DFT results

SnSi3Ge4 in R3m was studied in GFN1-xTB (tight binding) (remark: doubtful: so small a gap may close between the k-points), where its calculated band gap equals 0.08 eV.

Within GGA-PBEsol, tetragonal MgCd2ZnTe4 in I-4, #82 (+1% biaxial strain in the (001) plane) is found to have a mean electron effective mass of 0.09 electron masses.

Within r²SCAN, Cs2SrV4O12 in P4/mmm (+3% uniaxial strain along [001]) is found to have a lattice constant a of 7.872 Å, a lattice constant c of 5.797 Å, a density of 3.463 g/cm³, a mean distance to the nearest neighbour of 1.900 Å, a shortest distance from Sr to its first shell of neighbours of 2.634 Å and a longest distance from Sr to its first shell of neighbours of 2.634 Å. In experiments on unstrained Cs2SrV4O12 (P4/mmm), a = 7.918, c = 5.578 Å (diffraction).

Within GGA-PBEsol, orthorhombic SrCuPt in Imma, #74 is found to have a formation energy of -0.49 eV per atom.

Within GGA-PBEsol, tetragonal MgCrO4 in I41/amd, #141 is found to have a calculated smallest direct gap of 1.974 eV.

tetragonal CsPbCl2Br in P4/mmm, #123 was studied in GGA-PBE, where its volume equals 40.2 Å³ per atom.

Within rev-vdW-DF2, Sn4Pb4C5Ge3 in P3m1 is found to have a volume of 21.8 Å³ per atom.

orthorhombic ScNbO4 in Cmmm, #65 was studied in GW (G0W0@LDA), where its calculated band gap equals 3.56 eV. Experimentally, ScNbO4 (P2/c) has an optical gap of 4.8 eV (from a fit with excitons, not a Tauc plot, at room temperature, by diffuse reflectance, on a powder).